DFT results

At the PBEsol level, NbRuCo$_2$ (space group Pmm2) (uniaxial strain ε = -0.5% along [100]) shows an a of 3.666 Å, a lattice parameter b of 3.692 Å, a length of lattice vector c of 11.05 Å, a D$_{calc}$ of 10.39 g/cm³, a nearest-neighbor distance averaged over all atoms of 2.574 Å and a distance from niobium to the closest atom in its first coordination shell of 2.528 Å.
At the RPBE level, ordered ZnS$_{0.2}$Se$_{0.6}$Te$_{0.2}$ (space group Imm2) (remark: doubtful) shows a directionally averaged hole effective mass (harmonic mean) of 0.568 m_e.
At the PET-OMat-S (machine-learned potential) level, MgAl (space group R$\bar{3}$m) shows an average volume per atom of 19.4 Å³ per atom.
At the PET-OMat-S (machine-learned potential) level, CuCoAl$_2$ (space group Fm$\bar{3}$m) shows an arithmetic mean of the Voigt and Reuss shear moduli of 61.29 GPa, a Young's modulus E in the Hill approximation of 161.2 GPa, an elastic stiffness c11 of 180.0 GPa, an elastic stiffness c12 of 127.4 GPa, an elastic stiffness c44 of 106.8 GPa and a Voigt-Reuss-Hill Poisson ratio ν$_{VRH}$ of 0.315.
According to PBE, Tl2CrMnCl6 (space group P4/mmm) (-3% uniaxial strain along [100], other dimensions held) has an average DOS within approximately ±0.2 eV of the Fermi level of 0.100 states/eV per atom, a highest spin magnetic moment among all atomic sites of 4.325 μB, an energy relative to the unstrained structure of 5.936 meV per atom and a uniaxial tensile stress (negative in compression) of -2.255 GPa.
According to LAK, NbCoAl$_{10}$ (space group R$\bar{3}$) has an average DOS within approximately ±0.4 eV of the Fermi level of 0.316 states/eV per atom.
According to PET-OMAD-S (machine-learned potential), Hg$_6$ZnSeTe$_6$ (space group R3m) has an average volume per atom of 32.9 Å³ per atom.
When LiFePO4 (olivine, Pnma) is measured, the ordered moment is 3.8 μB (for Fe, neutron diffraction). According to LAK, lithium iron phosphate (space group R$\bar{3}$) (remark: not the ground state) has a highest spin magnetic moment among all atomic sites of 3.650 μB.
In the lab, KBiO2 (C2/c) shows a volume of 18.92 Å³/atom (diffraction). At the PBE+D3(BJ) level, KBiO2 (space group R-3m) shows an average volume per atom of 17.7 Å³ per atom.
At the PBE+D3(BJ) level, zirconium pentatelluride (space group Cmcm) shows an average volume per atom of 32.2 Å³ per atom.
According to PBE, Pb$_3$STe$_2$ (space group P$\bar{3}$m1) has an arithmetic mean of the Voigt and Reuss shear moduli of 24.88 GPa, a Young's modulus E in the Hill approximation of 62.45 GPa, an elastic stiffness c11 of 73.57 GPa, an elastic stiffness c12 of 22.69 GPa and an elastic stiffness c13 of 31.95 GPa.
According to LDA, Ga$_2$AlN$_3$ (space group R3) (remark: doubtful: it includes the strain energy of another functional's geometry) has a ΔE$_f$ of -1.03 eV atom⁻¹.
At the r2SCAN level, La$_4$Y$_2$O$_9$ (space group C2/m) shows an average volume per atom of 15.4 Å³ per atom.
According to PET-OMAD-S (machine-learned potential), PbZnTe$_2$ (space group R$\bar{3}$m) has an arithmetic mean of the Voigt and Reuss shear moduli of 17.80 GPa, a Young's modulus E in the Hill approximation of 47.67 GPa, an elastic stiffness c11 of 67.34 GPa, an elastic stiffness c12 of 38.57 GPa, an elastic stiffness c13 of 38.34 GPa and an elastic stiffness c33 of 81.06 GPa.
At the PBE level, ordered Ba$_{0.5}$Sr$_{0.5}$Al$_4$ (space group Cmmm) (uniaxial strain ε = +1.6% along [100]) shows an energy relative to the unstrained structure of 1.631 meV per atom and a uniaxial tensile stress (negative in compression) of 1.361 GPa.
At the EAM (force field) level, FeCoPt$_2$ (space group Cmmm) (+4.5% [001]/[010] shear strain) shows an energy relative to the unstrained structure of 7.540 meV per atom and a shear stress component of 4.180 GPa.
According to GFN1-xTB (tight binding), ordered MoS$_{1.5}$Se$_{0.5}$ (space group P3m1) (uniaxial strain ε = -3% along [1$\bar{1}$00]) (remark: doubtful: it relaxed to a cell whose proportions differ from the given one's by over 8%) has an average volume per atom of 18.1 Å³ per atom.
According to r2SCAN+D3(BJ)-ATM, pyrochlore lutetium hafnate (space group Fd$\bar{3}$m) has a theoretical E$_g$ (direct) of 3.160 eV.
According to r2SCAN+SOC, CSiGe (space group Cm) has an average DOS within approximately ±0.2 eV of the Fermi level of 0.138 states/eV per atom.
At the PBEsol level, Fe$_3$Co$_5$ (space group Pmm2) ((010) in-plane biaxial strain of -1.6%) (remark: doubtful) shows a net magnetic moment μ of 0.78 μB per atom.
According to SevenNet-l3i5 (machine-learned potential), MoTaCSi (space group R3m) has an elastic stiffness c44 of 83.77 GPa, a Voigt-Reuss-Hill Poisson ratio ν$_{VRH}$ of 0.342, a longitudinal sound velocity v$_l$ (polycrystalline) of 5.390 km/s, a polycrystalline shear wave velocity of 2.642 km/s and a Debye temperature Θ$_D$ from the average sound velocity of 370.9 K.
As measured, unstrained KCl (NaCl structure, Fm-3m) has an electronic permittivity of 2.13 (square of refractive index). As measured, unstrained KCl (phase not stated) has a refractive index of 1.49 (average index). According to LDA, potassium chloride (space group Fm$\bar{3}$m) (lattice fixed to that of RbCl) has an average electronic part of the relative permittivity of 2.359, a n$_∞$ (orientational average) of 1.536 and a n$_e$ − n$_o$ of 0.000.
At the PBE+D3(BJ) level, Bi3SbTe6 (space group Pm) (+3% biaxial strain in the (001) plane) shows an energy relative to the unstrained structure of 11.19 meV per atom and an average of the two in-plane principal stresses (tension taken as positive) of 1.743 GPa.
At the PBE level, Zn6S5Te (space group Cm) (+2% uniaxial strain along [100], other dimensions held) shows a nearest-neighbor distance averaged over all atoms of 2.394 Å, a distance from zinc to the closest atom in its first coordination shell of 2.337 Å and a largest Zn–ligand distance in the first coordination shell of 2.632 Å.
At the PBE level, a two-dimensional crystal of BiSbSeTe$_2$ (uniaxial ΔL/L$_0$ = +3.2% along the in-plane direction orthogonal to a shortest lattice vector) (remark: doubtful) shows an electron affinity of 4.79 eV.
According to PBE+D3(BJ), FeNbTe$_3$ (space group P2$_1$/m) (in the ferromagnetic phase) has an average volume per atom of 23.7 Å³ per atom.
At the EAM (force field) level, AlWMo$_2$ (space group P2/m) ((100) in-plane biaxial strain of +0.8%) shows an energy relative to the unstrained structure of 2.188 meV per atom and an average of the two in-plane principal stresses (tension taken as positive) of 2.660 GPa.
At the PBE level, Mg$_3$Zn$_4$O$_7$ (space group R3m) ((11$\bar{2}$0) biaxial strain, ε$_∥$ = +2%, ε$_⊥$ = 0) shows a nearest-neighbor distance averaged over all atoms of 2.022 Å, a distance from zinc to the closest atom in its first coordination shell of 2.026 Å and a largest Zn–ligand distance in the first coordination shell of 2.039 Å.
According to PBE+D3(BJ), WMoTe4 (space group Cm) (at 2 GPa) (remark: doubtful) has an average electronic part of the relative permittivity of 18.56 and a n$_∞$ (orientational average) of 4.308.
According to Stillinger-Weber (force field), ordered Cd$_{0.2}$Hg$_{0.2}$Zn$_{0.6}$Te (space group Cm) (uniaxial strain ε = +3% along [001]) has an average volume per atom of 30.7 Å³ per atom.
At the PBE+D3(BJ) level, ordered AlSb$_{0.5}$As$_{0.5}$ (space group P$\bar{4}$m2) shows an average volume per atom of 25.9 Å³ per atom.
At the HSE06@PBE level, K$_5$AuAs$_2$ (space group P6$_3$/mmc) ((10$\bar{1}$0) biaxial strain, ε$_∥$ = +1.6%, ε$_⊥$ = 0) shows a theoretical VBM–CBM gap of 0.90 eV.